Computed values

Dy4GaSbS9 (Aea2, No. 41) / r2SCAN+rVV10 / lattice parameter a 13.439 angstrom / b lattice parameter 13.765 angstrom / unit cell dimension c 13.986 angstrom; vs observed: a = 13.476, b = 13.81, c = 14.011 Å (293 K, diffraction, on the paper's own axes)
stibiocolumbite (NbSbO4) / DFT (LDA) / calculated E_g 2.57 eV; vs observed: band gap 3.12 eV (powder)
chalcopyrite copper aluminum selenide / DFT (r2SCAN) / volume 21.6 Å³/atom; vs observed: volume 21.54 Å³/atom (diffraction)
Zr3Al (Pm-3m) / BEEF-vdW / C33 149 GPa / C44 76.4 GPa / C66 76.4 GPa
YbAs (Fm-3m) / RPBE / C33 125 GPa / C44 15.0 GPa / C66 15.0 GPa; vs observed: C44 47 GPa (NaCl structure, single crystal, Brillouin scattering)
L12 FePd3 (Pm-3m, No. 221) / DFT (r2SCAN) / magnetic moment 1.11 μ_B/atom; vs observed: saturation moment per atom 1.09 μB (experimental moment per formula unit)
marcasite-type iron diselenide (Pnnm, No. 58) / LAK / longitudinal sound speed 4.36 km s⁻¹ / S-wave velocity V_S 2.51 km s⁻¹ / Θ_D 295 K; vs observed: Debye temperature 366 K (calorimetric, near 0 K, from T^3 law)
Ba4Ge3S9Cl2 (P63, No. 173) / LAK / lattice parameter a 9.973 angstrom / unit cell dimension c 12.246 angstrom; vs observed: a = 9.82, c = 12.054 Å (hexagonal)
LiTi2O4 spinel / AM05 / magnetic moment 0.00 μ_B/atom
HgTe (F-43m) / r2SCAN+D4 / heat of formation -0.18 eV per atom; vs observed: formation enthalpy -33.9 kJ/mol (298 K)
cesium vanadium trioxide (CsVO3) (Pbcm, No. 57) / r2SCAN+D4 / lattice parameter a 5.418 angstrom / b lattice parameter 12.214 angstrom / unit cell dimension c 5.772 angstrom; vs observed: a = 5.393, b = 12.249, c = 5.786 Å (diffraction, on the paper's own axes)
Na2Ti2Sb2O (I4/mmm) / vdW-DF3-opt2 / magnetic moment 0.00 μ_B/atom
CaNb2O6 (Pbcn) / hybrid DFT (HSE06) / heat of formation -2.97 eV per atom; vs observed: formation enthalpy -2675.2 kJ/mol (298 K)
vacancy-ordered double perovskite cesium hexabromotellurate(IV) (Fm-3m, No. 225) / BEEF-vdW / lattice parameter a 11.453 angstrom; vs observed: a = 10.873 Å (diffraction)
cobalt monophosphide (CoP) (Pnma, No. 62) / AM05 / C33 364 GPa / C44 130 GPa / C66 136 GPa
B3 aluminium antimonide / rVV10 / volume 30.5 Å³/atom; vs observed: volume 28.86 Å³/atom (diffraction)